At the DFT-PBEsol level, GePtF6 [R-3m] shows a theoretical smallest direct gap of 2.084 eV.
According to PBE+D3, orthorhombic perovskite cadmium metastannate has a theoretical smallest direct gap of 0.631 eV. In experiments on CdSnO3 (Pnma), the optical gap is 3.0 eV (at an unstated temperature).